Simulation summary

At the SevenNet-l3i5 (machine-learned potential) level, GePb<sub>5</sub>C<sub>5</sub>Sn (Pmm2) shows a lowest q = 0 optical phonon frequency ν<sub>opt</sub> (minus sign if imaginary) of 22.97 1/cm.

At the HSE06 hybrid DFT level, InSb (Cmcm) (ε<sub>biax</sub> = +0.5% in the (010) plane) shows a mean density of states in a window of roughly ±0.4 eV centred on E<sub>F</sub> of 0.327 states/eV per atom.

According to PBEsol+SOC, CoNi<sub>12</sub>Cu<sub>3</sub> (P4/mmm) has a total magnetic moment per atom of 0.50 μB/atom.

At the HSE06 hybrid DFT level, NbCo<sub>6</sub>Ni<sub>5</sub> (Cmmm) shows a total magnetic moment per atom of 1.36 μB/atom.

According to HSE06 hybrid DFT, Mg2Sn2P3As (C2) has a volume per atom of 25.6 Å³ per atom.

At the HSE06 hybrid DFT level, cubic LaAlO<sub>3</sub> shows an a of 3.777 Å, a calculated density of 6.594 g/cm³ and an avg. NN distance r<sub>NN</sub> of 2.045 Å. As measured, it has a = 3.792 Å (cubic, cubic cell). As measured, LaAlO3 (rhombohedral perovskite, R-3c) has a density of 6.51 g/cm³.

At the PET-OMat-S (machine-learned potential) level, SnNi<sub>3</sub> (I4/mmm) shows a volume per atom of 12.9 Å³ per atom. When SnNi3 (Fm-3m) is measured, the volume is 13.37 Å³/atom (diffraction).

According to DFT-LDA, CH<sub>3</sub>Br (P2<sub>1</sub>/c) (remark: doubtful) has a hole effective mass (harmonic mean over directions) of 3.086 m_0.

At the PET-OMat-S (machine-learned potential) level, ordered Zr<sub>0.5</sub>Ti<sub>0.5</sub>Co (P4/mmm) (P4/mmm atomic arrangement with 67% mixed pairs) shows a Hill shear modulus of 51.00 GPa, an isotropic Young's modulus in the Voigt–Reuss–Hill (VRH) scheme of 135.4 GPa, a highest phonon frequency at q = 0 for the cell used in the calculation of 271.9 1/cm, a total-energy difference E − E(ordered Fm-3m) of 2.637 meV/atom, a Poisson's ratio (Hill) of 0.328 and a longitudinal acoustic velocity (polycrystalline average) of 5.254 km/s.

According to MS-PBEl, AlGa<sub>2</sub>N<sub>2</sub>P (Imm2) has a formation energy from the elements of -0.44 eV per atom.

At the DFT (PBEsol) level, Y<sub>5</sub>BSe<sub>4</sub> (I4/m) (remark: without LO-TO splitting) shows an ω<sub>max</sub>(Γ) of 447 1/cm.

According to HSE06 hybrid DFT, TaSi7C8 (P3m1) (remark: doubtful: it includes the strain energy of another functional's geometry) has a formation energy from the elements of -0.20 eV per atom.

At the r2SCAN meta-GGA level, ZrTaSiGe (Pmmm) shows a calculated energy band gap of 0.00 eV.

At the HSE06 hybrid DFT level, PtHgF6 (R-3, rhombohedral) (uniaxial [0001] strain of -1.6%) shows an average Poisson strain of 0.889 %.

At the DFT (PBEsol) level, WMo<sub>5</sub>N<sub>3</sub> (P3m1) (remark: without LO-TO splitting) shows an ω<sub>max</sub>(Γ) of 638 1/cm.

According to DFT-LDA, ScIn3N4 (P-43m) has a Hill shear modulus of 48.99 GPa, an isotropic Young's modulus in the Voigt–Reuss–Hill (VRH) scheme of 132.5 GPa, an elastic tensor component C<sub>11</sub> of 184.8 GPa, an elastic tensor component C<sub>12</sub> of 131.8 GPa and an elastic tensor component C<sub>44</sub> of 73.87 GPa.

According to rigid-ion Morse (force field), BaMg<sub>2</sub>Si<sub>2</sub>O<sub>7</sub> (C2/c) (uniaxially strained by -1% along [100]) has a volume per atom of 13.2 Å³ per atom. Experimentally, unstrained BaMg2Si2O7 (C2/c) has a volume of 13.19 Å³/atom (diffraction).

According to DFT-LDA, Ti<sub>2</sub>Sn (P6<sub>3</sub>/mmc) has a mean density of states in a window of roughly ±0.2 eV centred on E<sub>F</sub> of 0.621 states/eV per atom.

At the MACE-MPA-0 (machine-learned potential) level, MnTaNb (P3m1) shows a Hill shear modulus of 50.74 GPa, an isotropic Young's modulus in the Voigt–Reuss–Hill (VRH) scheme of 139.7 GPa, an elastic tensor component C<sub>11</sub> of 231.7 GPa, an elastic tensor component C<sub>12</sub> of 165.2 GPa, an elastic tensor component C<sub>13</sub> of 158.1 GPa and an elastic tensor component C<sub>33</sub> of 272.7 GPa.

According to DFT-LDA, Sc2W (I4/mmm) (on the lattice of U2W) has a calculated energy band gap of 0.00 eV.

According to DFT (PBEsol), Co (R-3m) has a total magnetic moment per atom of 1.60 μB/atom. As measured, Co (P63/mmc) has a saturation moment per atom of 1.71 μB.

According to r2SCAN meta-GGA, MgRh<sub>2</sub>Zn<sub>3</sub>Si<sub>2</sub> (P3m1) has a mean density of states in a window of roughly ±0.2 eV centred on E<sub>F</sub> of 0.175 states/eV per atom.

According to MGGAC, Ru4FeGa5 (P4/mmm) (remark: doubtful) has a DOS spin polarization near E<sub>F</sub> of -16.51 %.

According to PBEsol+DMFT, NiSi<sub>2</sub>P<sub>3</sub> (Cm) (Cm ordered phase) has a calculated energy band gap of 0.00 eV.

At the DFT (PBEsol) level, RePd<sub>6</sub>Au<sub>2</sub> (C2/m) shows a mean density of states in a window of roughly ±0.2 eV centred on E<sub>F</sub> of 1.137 states/eV per atom.

At the HSEsol level, TiCoCuZn (F-43m) shows a total magnetic moment per atom of 0.45 μB/atom.

At the r2SCAN+D3(BJ) level, MoCl<sub>6</sub> (P-31m) (at 0.5 GPa) shows a volume per atom of 23.8 Å³ per atom.

According to N12, Ti<sub>3</sub>Al (P6<sub>3</sub>/mmc) has a formation energy from the elements of -0.28 eV per atom. Experiment gives Ti3Al (P63/mmc) a formation enthalpy of -100.4 kJ/mol (300 K).

At the MACE-MPA-0 (machine-learned potential) level, MgAs2O6 (P-31m) shows a volume per atom of 10.5 Å³ per atom.

At the DFT (PBEsol) level, Cs<sub>3</sub>Nb<sub>2</sub>S<sub>11</sub> (C2/c) shows a bulk modulus B<sub>0</sub> of 11 GPa.

At the DFT (PBEsol) level, IrPtNi<sub>2</sub>Al<sub>4</sub> (I4mm) shows a bulk modulus B<sub>0</sub> of 194 GPa.

At the DFT (PBEsol) level, In3Sb2As (I4/mmm) (-0.8% uniaxial strain along [110]) shows a volume per atom of 25.6 Å³ per atom.